Calculations on H2InI3Br2 (P1) with HSE06+D3(BJ) yield an E_f of -0.62 eV atom⁻¹.

With TM, we obtain for Ti2ZnN MAX phase a cell volume per atom of 12.9 A^3/atom.

With r2SCAN, we obtain for Sn4SSeTe2 (R-3m) (at 1.5 gigapascals) (remark: without LO-TO splitting) a highest-frequency Γ mode without LO–TO splitting of 195 1/cm.

Calculations on CaCu2Ag2 (I4/mmm) with WC yield a mean density of states in a window of roughly ±0.2 eV centred on E_F of 0.384 states/eV per atom.

Calculations on LaCuNiP2 (lanthanum copper nickel phosphide) (I-4m2) with r2SCAN yield a c-axis resistivity scaling figure of merit (ρ_0λ) of 14.83 10⁻¹⁶ Ω m².

Calculations on TaPt2S2Se4 (P3m1) with r2SCAN (remark: doubtful: it includes the strain energy of another functional's geometry) yield an E_f of -0.62 eV atom⁻¹.

With Stillinger-Weber (force field), we obtain for CdZnSSe (P3m1) a lowest q = 0 optical phonon frequency ν_opt (minus sign if imaginary) of 39.67 1/cm.

With r2SCAN, we obtain for intermetallic CaMgIn (P4/nmm) (at 1 gigapascals) a change in cell volume of -2.499 %.

With PBEsol, we obtain for Cs2RbKF4 (cesium rubidium potassium fluoride) (P2/m) a bulk modulus B of 27 GPa.

Calculations on intermetallic VPt (Pm-3m) with HSE06 (remark: doubtful) yield an electron spin polarization in an energy window around E_F of 40.03 %.

With LDA, we obtain for intermetallic TaIrRhNi (Pmmm) a mean density of states in a window of roughly ±0.2 eV centred on E_F of 0.787 states/eV per atom and an average Fermi velocity of 2.954 10⁵ m/s.

When GeSSe (β) is measured, the density is 3.6 g/cm³ (phase obtained by shock compression). With HSE06, we obtain for GeSSe (Cc) a unit-cell parameter a of 8.293 angstrom, a unit cell dimension b of 8.355 angstrom, a c lattice constant of 6.111 angstrom, a crystal density of 3.804 g/cm3, an average nearest-neighbor distance ⟨d_NN⟩ of 2.275 angstrom and an average distance between Ge and its 4 nearest neighbours of 2.298 angstrom.

With r2SCAN, we obtain for HfSc3Ga4Sb4 (I4mm) a calculated VBM–CBM gap of 0.00 eV.

With HSE12s, we obtain for Pt2AgB (platinum silver boride) (P-3m1) (remark: doubtful: it relaxed to a cell whose proportions differ from the given one's by over 8%) a calculated VBM–CBM gap of 0.00 eV.

With r2SCAN+D4, we obtain for AuInTeSe (P1) (remark: doubtful) a reciprocal of the direction-averaged inverse hole effective mass of 1.117 mₑ.

With PBEsol, we obtain for TaNbGaB (Cm) a bulk modulus B of 176 GPa.

With PBEsol, we obtain for Li2BaSnO4 (lithium barium tin oxide) (I-42m) a mean high-frequency relative permittivity of 3.805, an orientationally averaged refractive index in the long-wavelength limit of 1.951 and a n_e − n_o of 0.043.

Calculations on BaSrW2O8 (barium strontium tungsten oxide) (I-4) with WC yield a ΔE_mix vs. I41/a BaWO4 and I41/a SrWO4 of 9.907 meV/atom.

Experiment gives HgO (Pnma) a volume of 16.07 Å³/atom (diffraction). With LDA, we obtain for orthorhombic HgO a cell volume per atom of 15.4 A^3/atom.

Calculations on MgZn3S4 (magnesium zinc sulfide) (Pmm2) with r2SCAN yield a cell volume per atom of 20.3 A^3/atom.

With MACE-MPA-0 (machine-learned potential), we obtain for Ir2InCd (P4/mmm) a bulk modulus B of 168 GPa.

With PET-OMat-S (machine-learned potential), we obtain for Ca3SnS4 (calcium tin sulfide) (P4/mmm) a polycrystalline shear modulus in the Voigt-Reuss-Hill approximation of 35.17 GPa, a VRH Young's modulus of 86.88 GPa, a Poisson's ratio (Hill) of 0.235, a longitudinal sound speed in the polycrystalline material of 5.639 km s⁻¹, a v_t (polycrystal) of 3.319 km s⁻¹ and a Debye temperature from elastic wave velocities of 380.4 K.

Calculations on TiRuRhIn (F-43m) with r2SCAN-L yield an E_f of -0.60 eV atom⁻¹.

With PBEsol, we obtain for HfSi (hafnium silicide) (F-43m) a total energy with respect to the Cmcm structure of 1496 meV/atom.

With PET-OMAD-S (machine-learned potential), we obtain for YInSi2O7 (C2) a polycrystalline shear modulus in the Voigt-Reuss-Hill approximation of 58.78 GPa, a VRH Young's modulus of 155.2 GPa, a highest Gamma-point phonon wavenumber of the calculated cell of 1057 1/cm, a ΔE_mix vs. C2/m In2Si2O7 and C2/m Y2Si2O7 of 4.876 meV/atom, a Poisson's ratio (Hill) of 0.320 and a longitudinal sound speed in the polycrystalline material of 7.018 km s⁻¹.

Calculations on LiScNiSi (lithium scandium nickel silicide) (F-43m) ((001) in-plane biaxial strain of -1.2%) with r2SCAN yield a calculated lowest direct band-gap energy E_dir of 1.190 eV.

Calculations on AgLaTe2 (silver lanthanum telluride) (R-3m) with DD-RSH-CAM yield a calculated VBM–CBM gap of 1.63 eV.

When WSe2 (P63/mmc) is measured, the volume is 20.15 Å³/atom (diffraction). With HSE06+D3, we obtain for 2H-WSe2 (P63/mmc) a cell volume per atom of 20.2 A^3/atom.

With r2SCAN, we obtain for Sc4YN5 (scandium yttrium nitride) (I4/m) a single-crystal elastic constant C13 of 102.9 GPa, a single-crystal elastic constant C33 of 386.8 GPa, a single-crystal elastic constant C44 of 161.2 GPa, a Poisson's ratio (Hill) of 0.193, a longitudinal sound speed in the polycrystalline material of 9.342 km s⁻¹ and a v_t (polycrystal) of 5.761 km s⁻¹.

With MACE-MPA-0 (machine-learned potential), we obtain for Ta3W2Ru (Cmm2) a cell volume per atom of 16.7 A^3/atom.

With optB88-vdW, we obtain for intermetallic NbRu2 (I4/mmm) (using the MoRu2 cell parameters) a mean density of states in a window of roughly ±0.2 eV centred on E_F of 0.928 states/eV per atom and an average Fermi velocity of 4.104 10⁵ m/s.

With r2SCAN, we obtain for Sr2MgAs2 (strontium magnesium arsenide) (Cmc21) a crystal density of 4.020 g/cm3, an average nearest-neighbor distance ⟨d_NN⟩ of 2.847 angstrom, a unit-cell parameter a of 4.447 angstrom, a unit cell dimension b of 16.83 angstrom, a c lattice constant of 7.716 angstrom and an average distance between As and its 2 nearest neighbours of 2.728 angstrom.